crystal  symmetry  theory  remark  result  experiment
LiMgN  F-43m  hybrid DFT (HSE06)  -  calculated band gap 3.5 eV  LiMgN (alloy, Fm-3m): band gap = 3.3 eV
HgAlF₄  P1̄  r2SCAN+D4  -  formation energy -3.0 eV per atom  -
LiAcH3  Pm-3m  DFT (r2SCAN)  -  largest atomic moment 0.06 μB; magnetisation 0.05 T; size of the spin polarisation at Fermi level 0.0 %; lead of parallel spins over the best other order 4.1 meV per magnetic atom  -
wurtsalt ZnZrN₂  -  r2SCAN+rVV10  -  formation energy -1.2 eV per atom  -
ZrTi₂S₆  P3̄1m  r2SCAN+rVV10  without LO-TO splitting  highest zone-center phonon frequency 360 cm⁻¹  -
NaNbMoO₆  P2₁  r2SCAN, at 0 K, by one route  -  spontaneous polarisation 74.2 μC/cm²  -
SrCu₂Al  R3̄m  r2SCAN, for the best-conducting or the mean polarisation  -  energy of the lowest plasmon for the best-conducting or the mean polarisation 11.21 eV  -
BSeF  Amm2  DFT-PBE  -  net magnetic moment 0.0 μB per atom  -